Task: estimate the r2SCAN meta-GGA result for hexagonal HgTe (mercury(II) telluride) in P63/mmc (remark: doubtful).
Answer: density of states within about 0.2 eV of the Fermi level 0.149 states/eV per atom

When SrRuO3 (Pnma) is measured, the ordered moment is 1.4 μB (for Ru, neutron powder diffraction).
Q: What does DFT (PBE) give for cubic monostrontium ruthenate?
A: The density of states within about 0.2 eV of the Fermi level is 0.552 states/eV per atom, the spin polarisation near the Fermi level is 4.30 % and the largest spin moment on one atom is 1.022 μB.

Q: What does DFT (PBEsol) give for Cr3Ru3P2 in Pm (+2% biaxial strain in the (010) plane)?
A: The density of states within about 0.2 eV of the Fermi level is 0.923 states/eV per atom and the mean in-plane stress, positive in tension is 8.114 GPa.

Q: What does r2SCAN meta-GGA give for orthorhombic HfZrW2P4 in Pmm2 ((010)-plane biaxial strain: -2.25%, cell clamped out of plane) (remark: doubtful)?
A: The density of states within about 0.2 eV of the Fermi level is 0.113 states/eV per atom and the energy relative to the unstrained cell is 24.33 meV/atom.

Q: What does DFT-LDA give for In2PSb in P3m1 (+1% biaxial strain in the (11-20) plane) (remark: doubtful: the k-mesh, or the interpolation on it, may be too coarse)?
A: The density of states within about 0.2 eV of the Fermi level is 0.067 states/eV per atom.

Q: What does revTPSS give for tetragonal CuZnO2 in P-4m2?
A: The density of states within about 0.2 eV of the Fermi level is 0.520 states/eV per atom, the mean Fermi velocity is 2.012 10⁵ m/s, the spin polarisation near the Fermi level is -69.37 % and the largest spin moment on one atom is 0.584 μB.

Q: What does PBE+D3(BJ) give for Zr2S3Te in P3m1 (on the lattice of Sn2S3Te) (remark: doubtful)?
A: The density of states within about 0.2 eV of the Fermi level is 0.183 states/eV per atom.

Q: What does TPSS give for hexagonal PtAg in P63/mmc?
A: The density of states within about 0.2 eV of the Fermi level is 0.399 states/eV per atom and the mean Fermi velocity is 8.508 10⁵ m/s.

Task: estimate the DFT (PBE) result for monoclinic Ni3Sn2Sb2 in C2/m (ε_[001] = +0.5%, uniaxial).
Answer: density of states within about 0.2 eV of the Fermi level 0.437 states/eV per atom, energy relative to the unstrained cell 0.167 meV/atom and uniaxial stress, positive in tension 0.507 GPa

Task: estimate the WC result for C40 TaSi2 in P6422 (-2.25% biaxial strain in the (11-20) plane).
Answer: density of states within about 0.2 eV of the Fermi level 0.315 states/eV per atom

Task: estimate the DFT (PBEsol) result for WMo in Imma (-2.4% uniaxial strain along [010]).
Answer: density of states within about 0.2 eV of the Fermi level 0.519 states/eV per atom, energy relative to the unstrained cell 10.69 meV/atom and uniaxial stress, positive in tension -8.963 GPa

Q: What does DFT (PBE) give for MoCo2 in Fd-3m (on the lattice of TiCo2)?
A: The density of states within about 0.2 eV of the Fermi level is 1.550 states/eV per atom.

Task: estimate the DFT (PBEsol) result for elemental gallium-I (ε_biax = +1% in the (100) plane) (remark: doubtful).
Answer: density of states within about 0.2 eV of the Fermi level 0.196 states/eV per atom

Task: estimate the DFT-LDA result for rocksalt vanadium(IV) carbide in Fm-3m (fixed VN cell).
Answer: density of states within about 0.2 eV of the Fermi level 0.507 states/eV per atom and mean Fermi velocity 5.056 10⁵ m/s

Task: estimate the DFT (PBEsol) result for monoclinic PdPt3SiGe3 in Pm ((001)-plane biaxial strain: -1.5%, cell clamped out of plane).
Answer: density of states within about 0.2 eV of the Fermi level 0.271 states/eV per atom, energy relative to the unstrained cell 9.009 meV/atom and mean in-plane stress, positive in tension -6.089 GPa

Q: What does DFT-LDA give for orthorhombic TaIrSi2 in Pmn21 (ε_biax = +3% in the (001) plane)?
A: The density of states within about 0.2 eV of the Fermi level is 0.458 states/eV per atom.

Task: estimate the DFT (PBE) result for monoclinic TaNbW2 in P2/m (ε_[010] = -3%, uniaxial).
Answer: density of states within about 0.2 eV of the Fermi level 0.700 states/eV per atom, energy relative to the unstrained cell 10.96 meV/atom and uniaxial stress, positive in tension -7.249 GPa

Q: What does optB86b-vdW give for trigonal PtAuSn2 in P-3m1?
A: The density of states within about 0.2 eV of the Fermi level is 0.463 states/eV per atom and the mean Fermi velocity is 7.391 10⁵ m/s.

Q: What does r2SCAN meta-GGA give for orthorhombic Ti3Mo3Ga4 in Amm2?
A: The density of states within about 0.2 eV of the Fermi level is 0.362 states/eV per atom.

Task: estimate the DFT (PBEsol) result for tetragonal HgSnS2 in P4mm (remark: doubtful).
Answer: density of states within about 0.2 eV of the Fermi level 0.203 states/eV per atom

Task: estimate the DFT (PBEsol) result for tetragonal La2TiScO6 in P4/mmm.
Answer: density of states within about 0.2 eV of the Fermi level 0.334 states/eV per atom

Task: estimate the DFT-LDA result for trigonal Li2Ag4Se3 in P-3m1 (remark: doubtful).
Answer: density of states within about 0.2 eV of the Fermi level 0.153 states/eV per atom

Task: estimate the revPBE result for hexagonal ScCo3B2 in P6/mmm (ε_biax = +1.5% in the (11-20) plane).
Answer: density of states within about 0.2 eV of the Fermi level 0.600 states/eV per atom

Task: estimate the r2SCAN meta-GGA result for a sheet of NbWS4.
Answer: density of states within about 0.2 eV of the Fermi level 0.410 states/eV per atom